Simulation summary

tungsten titanium vanadium silicide (WTiV$_2$Si$_4$) (Pmm2, #25) was studied in MACE-MPA-0 (machine-learned potential) (remark: doubtful: it relaxed to a cell whose proportions differ from the given one's by over 8%; without LO-TO splitting), where its top optical phonon equals 303 cm-1.
Within GGA-PBE, ordered InGa$_{0.5}$Al$_{0.5}$O$_3$ (P-6m2, #187) ((0001) biaxial strain, ε = -0.5%) is found to have a static permittivity of 11.8.
Within GFN1-xTB (tight binding), ordered Sn$_{0.25}$Si$_{0.75}$ (P3m1, #156) is found to have a shear modulus (Hill average) of 31.65 GPa, a Young's modulus (Hill average) of 83.11 GPa, an elastic constant C11 of 118.3 GPa, an elastic constant C12 of 50.68 GPa, an elastic constant C13 of 44.49 GPa and an elastic constant C33 of 152.8 GPa.
Within rigid-ion Morse (force field), calcium zirconium tin oxide (Ca$_3$ZrSn$_2$O$_9$) (Cmmm, #65) is found to have a lowest optical phonon at the zone centre (negative if imaginary) of -130.1 cm⁻¹.
Within GGA-PBEsol, ordered BaZr$_{0.5}$Ti$_{0.5}$O$_3$ (P4/mmm, #123) (ε_[001] = -1%, uniaxial) is found to have a mean transverse strain of 0.230 %.
beryllium cadmium magnesium selenide (BeCd$_2$MgSe$_4$) (Pmm2, #25) was studied in PET-OMat-S (machine-learned potential) (remark: without LO-TO splitting), where its top optical phonon equals 457 cm-1.
Within r²SCAN, Hf$_2$ZrGe$_2$O$_{10}$ (R3m, #160) is found to have a computed smallest direct gap of 2.508 eV.
Within rev-vdW-DF2, InGa$_2$P$_2$As (P3m1, #156) (remark: without LO-TO splitting) is found to have a top optical phonon of 336 cm-1.
Within GGA-PBE, Fe$_6$Co$_6$PtNi intermetallic (P4mm, #99) (pressurized to 4 GPa) is found to have a lattice constant a of 2.832 Å, a lattice constant c of 20.19 Å, a density of 9.667 g/cm³, a mean distance to the nearest neighbour of 2.439 Å, a shortest distance from Pt to its first shell of neighbours of 2.645 Å and a longest distance from Pt to its first shell of neighbours of 3.042 Å.
ScAgO2 (R3m) was studied in GGA-PBE, where its energy of formation equals -2.18 eV/atom.
Within GGA-PBE, ordered W$_{0.5}$Mo$_{0.5}$O$_3$ (P4mm, #99) ((001) biaxial strain, ε = -0.5%) is found to have an energy relative to the unstrained cell of 0.900 meV/atom and a mean in-plane stress, positive in tension of -1.869 GPa.
Within GGA-PBEsol, Cu2ScAlO4 (P-3m1) is found to have an energy of formation of -2.23 eV/atom.
Within LAK, hexagonal NiSe (P63/mmc) is found to have a density of states within about 0.2 eV of the Fermi level of 0.689 states/eV per atom and a mean Fermi velocity of 3.748 10⁵ m/s.
CSi$_5$ (P3m1, #156) was studied in PBE+D2 (remark: doubtful: it includes the strain energy of another functional's geometry), where its energy of formation equals 0.26 eV/atom.
As measured, InN (P63mc) has a volume of 15.39 Å³/atom (diffraction). indium nitride (InN) (P-6m2, #187) was studied in GFN1-xTB (tight binding), where its volume equals 15.2 Å³/atom.
Experiment gives ZnTiO3 (R-3) a band gap of 3.1 eV. Within HSEsol, zinc titanium oxide (ZnTiO$_3$) (Pna2$_1$, #33) is found to have a computed band gap of 4.45 eV.
Within GGA-PBE, fluorite MgF2 (Fm-3m) (-3% uniaxial strain along [110]) is found to have a mean electron mass of 0.50 m_e.
Within GGA-PBEsol, MnP$_2$O$_7$ (P6$_3$/m, #176) (FM) is found to have a largest spin moment on one atom of 2.355 μB.
Within GGA-PBEsol, ordered Hf$_{0.4}$Ti$_{0.6}$N (Immm, #71) is found to have a density of states within about 0.2 eV of the Fermi level of 0.360 states/eV per atom.
zirconium aluminum carbide (Zr$_5$Al$_2$C$_3$) (R-3m, #166) ((0001) biaxial strain, ε = +1%) was studied in GGA-PBEsol, where its volume equals 16.4 Å³/atom.
Within GGA-PBEsol, MnBiS$_2$Cl (C2/m, #12) is found to have a lattice constant a of 12.25 Å, a lattice constant b of 3.834 Å, a lattice constant c of 9.183 Å, a density of 5.598 g/cm³, a mean distance to the nearest neighbour of 2.540 Å and a β of the conventional cell of 90.07 °.
When unstrained SrSe (NaCl type, Fm-3m) is measured, the band gap is 3.81 eV (single crystal, 2 K, indirect, X conduction band to Γ valence band). Within GW (G0W0 from PBE), rock-salt SrSe (Fm-3m, #225) (ε_[001] = -1.2%, uniaxial) is found to have a computed band gap of 3.41 eV.
MgHfTiO5 (Amm2) (-3.6% uniaxial strain along [001], other dimensions held) was studied in GGA-PBEsol, where its hole mass (harmonic mean over directions) equals 3.040 m_e and its uniaxial stress, positive in tension equals -10.45 GPa.
Within GW (G0W0 from PBEsol), ordered Si$_{0.5}$Ge$_{0.5}$ (C2/c, #15) is found to have a computed smallest direct gap of 1.070 eV.
Within LAK, niobium molybdenum selenide (Nb$_3$MoSe$_8$) (Pmm2, #25) (remark: doubtful: it includes the strain energy of another functional's geometry) is found to have an energy of formation of -0.80 eV/atom.
When BaTiO3 (Pm-3m) is measured, the density is 6.02 g/cm³ (cubic) and a = 4.006 Å (cubic perovskite, ceramic, powder XRD Rietveld). cubic BaTiO$_3$ (Pm-3m, #221) was studied in GGA-PBEsol, where its density equals 6.122 g/cm³, its mean distance to the nearest neighbour equals 2.157 Å, its lattice constant a equals 3.984 Å and its mean distance from the Ti site to its 6 nearest neighbours equals 1.992 Å.
NiCdPb$_8$ intermetallic (C222, #21) was studied in PET-OMat-S (machine-learned potential), where its lowest optical phonon at the zone centre (negative if imaginary) equals 19.88 cm⁻¹.
When CeB6 (Pm-3m) is measured, the ordered moment is 0.7 μB (CaB6 type, for Ce, 1.3 K). Within revPBE+U, cerium boride (CeB$_6$) (Pm-3m, #221) is found to have a largest spin moment on one atom of 0.692 μB.
Experiment gives Ni0.75Pt0.25 (alloy) a saturation moment per atom of 0.44 μB. PtNi$_3$ intermetallic (Cmmm, #65) was studied in revTPSS, where its net moment equals 0.57 μB/atom.
Within GGA-PBEsol, ordered In$_{1.5}$Ga$_{0.5}$O$_3$ (R3, #146) ((0001) biaxial strain, ε = -2%) (remark: doubtful) is found to have an energy relative to the unstrained cell of 10.88 meV/atom.
Within rev-vdW-DF2, ZnC$_2$S$_4$ (P2$_1$/c, #14) (ε_[001] = -1%, uniaxial) is found to have a density of states within about 0.4 eV of the Fermi level of 0.270 states/eV per atom, an energy relative to the unstrained cell of 0.229 meV/atom and a uniaxial stress, positive in tension of -0.263 GPa.
A 2D sheet of GeSe (biaxial in-plane strain ε = +1.5%) was studied in RPBE (remark: doubtful: it relaxed to a cell whose proportions differ from the given one's by over 8%), where its electron affinity equals 3.37 eV.